{"formula": "SnInCu2Pd4", "sg": "Cmmm", "xc": "SevenNet-0 (machine-learned potential)", "average volume per atom [Å^3/atom]": 15.7}
{"formula": "HfMgF6", "sg": "R-3", "case": "on the lattice of MgTiF6", "xc": "HSE06 hybrid DFT", "remark": "without LO-TO splitting", "ω_max(Γ) [cm^-1]": 666}
{"formula": "YPt2Ga3", "sg": "P6/mmm", "xc": "PET-MAD-S 1.6 (machine-learned potential)", "polycrystalline shear modulus in the Voigt-Reuss-Hill approximation [GPa]": 52.76, "Young's modulus (Voigt–Reuss–Hill average) [GPa]": 138.0, "single-crystal elastic constant C11 [GPa]": 181.7, "single-crystal elastic constant C12 [GPa]": 75.91, "single-crystal elastic constant C13 [GPa]": 80.37, "single-crystal elastic constant C33 [GPa]": 254.7}
{"formula": "Sn2Hf2Te5S3", "sg": "P1", "xc": "r2SCAN meta-GGA", "remark": "doubtful: it includes the strain energy of another functional's geometry", "E_f [eV/atom]": -0.74}
{"formula": "SeOF2", "sg": "Pca21", "experiment": "volume 16.44 Å³/atom (diffraction)", "xc": "DFT-LDA", "average volume per atom [Å^3/atom]": 12.5}
{"formula": "SnHgSe", "sg": "Cmme", "case": "at 1.5 GPa", "xc": "r2SCAN meta-GGA", "unit-cell edge length a [angstrom]": 5.898, "cell length b [angstrom]": 5.993, "lattice parameter c [angstrom]": 8.930, "mass per unit volume [g/cm^3]": 8.382, "average nearest-neighbor distance [angstrom]": 2.821, "minimum first-shell distance around Hg [angstrom]": 2.949}
{"formula": "BeCdSSe", "sg": "P-4m2", "xc": "PET-MAD-S 1.6 (machine-learned potential)", "single-crystal elastic constant C44 [GPa]": 37.00, "ν_H": 0.305, "polycrystalline longitudinal sound velocity [km s⁻¹]": 4.847, "polycrystalline transverse sound velocity [km s⁻¹]": 2.566, "Debye temperature from elastic wave velocities [K]": 310.6}
{"formula": "SnRh3", "sg": "I4/mmm", "case": "-1% biaxial strain in the (100) plane", "xc": "DFT (PBEsol)", "average volume per atom [Å^3/atom]": 14.7}
{"formula": "Os2YGeAs", "sg": "I4mm", "xc": "HSE06 hybrid DFT", "bulk modulus [GPa]": 174}
{"formula": "ScCsGeBr3Cl3", "sg": "P1", "xc": "PET-MAD-S 1.6 (machine-learned potential)", "E_f [eV/atom]": -1.80}
{"formula": "AlAg3", "sg": "Pmm2", "case": "on the lattice of Ag3In", "xc": "r2SCAN meta-GGA", "remark": "doubtful: the cells may differ in a second way, such as a distortion that only some of them made, so their differences needn't come from the stated change", "avg. Fermi velocity v_F [10⁵ m/s]": 9.390, "orientationally averaged unscreened plasma frequency [eV]": 7.702, "ρ_0λ averaged over transport directions [10⁻¹⁶ Ω m²]": 10.23}
{"formula": "Ga5P3Sb2", "sg": "I-4m2", "xc": "WC", "remark": "doubtful: it includes the strain energy of another functional's geometry", "E_f [eV/atom]": -0.23}
{"formula": "NiO2", "sg": "P63mc", "case": "+1.5% biaxial strain in the (0001) plane", "xc": "Hartree-Fock", "calculated bandgap energy [eV]": 11.28}
{"formula": "BiAuTe2", "sg": "R-3m", "xc": "rev-vdW-DF2", "calculated bandgap energy [eV]": 0.00}
{"formula": "SnCa3S4", "sg": "P4/mmm", "xc": "DFT (PBEsol)", "lowest optical phonon frequency at Γ (imaginary shown as negative) [cm^-1]": 59.27}
{"formula": "MgRh2PdB", "sg": "P4/mmm", "xc": "SCAN", "average volume per atom [Å^3/atom]": 13.6}
{"formula": "PtMn3", "sg": "R-3m", "xc": "DFT-LDA", "magnetic moment [μ_B/atom]": 0.31}
{"formula": "CdGeAsSb", "sg": "Cc", "case": "on the lattice of CdSnAsSb", "xc": "SevenNet-0 (machine-learned potential)", "lowest optical phonon frequency at Γ (imaginary shown as negative) [cm^-1]": 33.07}
{"formula": "SiO2", "sg": "I-42d", "xc": "r2SCAN meta-GGA", "total-energy difference E − E_C2221 [meV atom⁻¹]": -2.80}
{"formula": "Y6In2O", "sg": "Fm-3m", "xc": "r2SCAN meta-GGA", "average volume per atom [Å^3/atom]": 25.3}
{"formula": "AlB4N5", "sg": "R3m", "case": "at 20 GPa", "xc": "r2SCAN meta-GGA", "remark": "without LO-TO splitting", "ω_max(Γ) [cm^-1]": 1325}
{"formula": "SnS", "sg": "P3m1", "case": "-0.75% biaxial strain in the (0001) plane", "xc": "r²SCAN+rVV10", "E_strained − E_unstrained [meV atom⁻¹]": 0.692, "half-trace of the in-plane stress tensor (compression negative) [GPa]": -0.522}
{"formula": "hexagonal Y2O3", "sg": "P-3m1", "experiment": "Y2O3 (Ia-3): thermal conductivity 13.6 W/(m K) (295 K); Y2O3 (bixbyite, Ia-3): thermal conductivity 13.6 W/(m K) (303 K, undoped); Y2O3 (cubic, Ia-3): thermal conductivity 13.4 W/(m K) (single crystal)", "xc": "r2SCAN meta-GGA", "lowest optical phonon frequency at Γ (imaginary shown as negative) [cm^-1]": 140.8, "orientation-averaged phonon thermal conductivity at room temperature [W/m·K]": 6.252, "300 K lattice thermal conductivity (LTC) transverse to the c axis [W/m·K]": 6.241, "κ_L,c(300 K) [W/m·K]": 6.275, "lattice thermal conductivity (κ_xx + κ_yy + κ_zz)/3 at room temperature with one isotope per element [W/m·K]": 6.255}
{"formula": "Ti2MgSrN4", "sg": "P4mm", "xc": "DFT (PBEsol)", "remark": "doubtful", "orientationally averaged electronic relative permittivity ε_r,∞": 9.650, "static refractive index n(0) averaged over directions": 3.106}
{"formula": "Mo2P3", "sg": "P-6m2", "xc": "optPBE-vdW", "calculated bandgap energy [eV]": 0.00}
{"formula": "Pb4Mg2TeSSe4", "sg": "C2/m", "xc": "r2SCAN meta-GGA", "harmonic average of the effective mass of holes over crystal directions [m_e]": 0.223}
{"formula": "PbIn2CaI5Br", "sg": "P1", "xc": "HSE06 hybrid DFT", "harmonic average of the effective mass of holes over crystal directions [m_e]": 3.065, "polycrystalline shear modulus in the Voigt-Reuss-Hill approximation [GPa]": 4.93, "Young's modulus (Voigt–Reuss–Hill average) [GPa]": 13.32, "highest phonon frequency at q = 0 for the cell used in the calculation [cm^-1]": 166.1, "ΔH_mix relative to CaIn2PbBr6 (R3) and CaIn2PbI6 (R3) [meV atom⁻¹]": 2.387, "ν_H": 0.351}
{"formula": "Ta2VN3", "sg": "R32", "xc": "HSE06 hybrid DFT", "density of electronic states g(E) within roughly 0.2 eV on either side of the Fermi level [states/eV per atom]": 0.025, "polycrystalline shear modulus in the Voigt-Reuss-Hill approximation [GPa]": 267.6, "Young's modulus (Voigt–Reuss–Hill average) [GPa]": 646.5, "single-crystal elastic constant C11 [GPa]": 685.2, "single-crystal elastic constant C12 [GPa]": 220.5, "single-crystal elastic constant C13 [GPa]": 146.2}
{"formula": "Mn2WSi", "sg": "Fm-3m", "xc": "DFT (PBEsol)", "bulk modulus [GPa]": 299}
{"formula": "Rh2RuLaB", "sg": "P4/mmm", "case": "on the lattice of ScRuRh2B", "xc": "DFT (PBEsol)", "electrical resistivity at 300 K [μΩ-cm]": 12.7}
{"formula": "Cd3Te2Cl2", "sg": "I213", "case": "on the lattice of Hg3Te2Cl2", "xc": "mBEEF", "calculated bandgap energy [eV]": 2.08}
{"formula": "NbTaAu2Ag4Se3S5", "sg": "Pm", "xc": "r2SCAN meta-GGA", "average bond length from S to its 4 closest atoms [angstrom]": 2.479, "average bond length from Se to its 4 closest atoms [angstrom]": 2.592}